With HSE06, we obtain for CaB2S4 (space group Cccm, No. 66) a calculated band-gap energy of 3.28 eV. Calculations on the cadmium zinc mercury oxide Cd3ZnHg2O6 (space group C2/c, No. 15) with PBEsol yield an electron effective mass of 0.84 mₑ. With PET-OMAD-S+D3(BJ) (machine-learned potential), we obtain for Ga2Al4As3Sb3 (space group P3m1) an elastic tensor component C44 of 27.12 GPa, a Poisson's ratio (Hill) of 0.288, an empirical-model Hv of 4.491 GPa, a vL (polycrystal) of 4.650 km/s, a polycrystalline transverse sound velocity of 2.537 km/s and an elastic-constant Debye temperature TD of 287.8 K. With HSE06, we obtain for HfTi2Cr2N5 (space group R3m) (-3.6% biaxial strain in the (10-10) plane, other dimensions held) a calculated band-gap energy of 0.00 eV. With PBEsol+DMFT, we obtain for Co3Ag3Sn2 intermetallic (space group P-4m2, No. 115) a maximum PM-phase persistent d-shell moment of 0.761 μ_B, a max. instantaneous d moment of 1.528 μ_B and a mass enhancement m*/m of 1.989. Calculations on TaSbRh6 (space group P4/mmm, No. 123) (-3.6% uniaxial deformation along [110]) with r2SCAN yield a cell volume per atom of 14.5 Å³ per atom. In experiments on unstrained Ga2Se3 (β, Cc), the band gap is 1.98 eV (300 K, indirect, optical absorption). Calculations on beta-gallium(III) selenide (space group Cc, No. 9) (-0.5% uniaxial deformation along [010]) with PBEsol yield a calculated band-gap energy of 1.04 eV. Calculations on the platinum nickel silicide Pt2Ni3Si4 (space group P3m1, No. 156) with HISS (remark: doubtful: it relaxed to a cell whose proportions differ from the given one's by over 8%) yield a density of states within about 0.2 eV of the Fermi energy of 0.231 states/eV per atom. Calculations on the cesium copper gold iodide Cs2CuAuI6 (space group I4/mmm, No. 139) with HSE06 yield a formation energy of -0.89 eV/atom. Measurements on unstrained CuAlSe2 (chalcopyrite, I-42d) find a refractive index of 2.6. With r2SCAN, we obtain for copper aluminum diselenide (space group Cm, No. 8) (with the lattice vectors of CuAlS2) an onset energy of strong light absorption (abs. coeff. 10/μm) of 2.583 eV, a reflectance at 589 nm of 26.74 %, an index of refraction n for 589 nm light of 3.125, an Im(ñ) at 589 nm of 0.213, an index of refraction n for 193 nm light of 2.740 and an Im(ñ) at 193 nm of 2.300. With r2SCAN, we obtain for Cd3ZnS3Te (space group P3m1) a formation energy of -0.70 eV/atom. With PET-OMat-S (machine-learned potential), we obtain for the tungsten molybdenum silicide W2MoSi2 (space group P4/mbm, No. 127) a VRH shear modulus G of 79.47 GPa, an aggregate Young's modulus Y (VRH) of 213.3 GPa, an elastic tensor component C11 of 296.8 GPa, an elastic tensor component C12 of 188.1 GPa, an elastic tensor component C13 of 193.2 GPa and an elastic tensor component C33 of 284.6 GPa. With N12-SX, we obtain for Mo4S2Te3Se3 (space group Pm, No. 6) a calculated band-gap energy of 1.09 eV. With PBEsol+U, we obtain for the lanthanum molybdenum oxide LaMoO4 (space group I4_1/amd, No. 141) a maximum atom-resolved spin moment of 0.669 μ_B. Calculations on the zirconium cobalt antimonide ZrCo2Sb (space group P6_3/mmc, No. 194) with r2SCAN yield a density of 8.872 g/cm^3, an average nearest-neighbour interatomic distance of 2.570 Å, a lattice parameter a of 4.156 Å, a cell parameter along the c axis of 8.279 Å and a mean Co-site bond distance (CN = 11) of 2.701 Å. With PBE0, we obtain for GeH4 (space group C2/c) (at 2 GPa) a calculated smallest direct gap of 7.601 eV. In the lab, CaTiO3 (Pnma) shows a volume of 11.17 Å³/atom (diffraction). Calculations on calcium titanate (space group Amm2, No. 38) with PET-OMat-S (machine-learned potential) yield a cell volume per atom of 12.0 Å³ per atom. With PBEsol, we obtain for the calcium gallium silicide Ca3Ga4Si2 (space group C2/m, No. 12) (+2% strain along [100], no Poisson relaxation) a calculated band-gap energy of 0.00 eV. Calculations on Zn2Mg3S4Se (space group R3m, No. 160) with EV93 yield an electron effective mass of 0.27 mₑ. Calculations on Zr3S3Se2Te (space group P3m1) (-0.8% biaxial strain in the (0001) plane) with r2SCAN+D3(BJ) yield a calculated band-gap energy of 0.00 eV. Calculations on C6H6In2F2O4 (space group P-1, No. 2) (under 0.5 GPa) with r2SCAN+D3(BJ)-ATM yield a cell volume per atom of 10.5 Å³ per atom. Calculations on InScGe2O7 (space group C2) with r2SCAN yield a mean In-site bond distance (CN = 6) of 2.196 Å. Calculations on orthorhombic perovskite potassium niobate with HSE06 yield a longest Nb bond length in the first coordination shell of 2.207 Å. With r2SCAN, we obtain for the thallium cadmium lead sulfide Tl2CdPbS4 (space group I-42m, No. 121) a harmonic mean of the directional hole effective masses of 0.583 mₑ, a VRH shear modulus G of 12.65 GPa, an aggregate Young's modulus Y (VRH) of 33.22 GPa, an elastic tensor component C11 of 47.50 GPa and an elastic tensor component C12 of 16.10 GPa.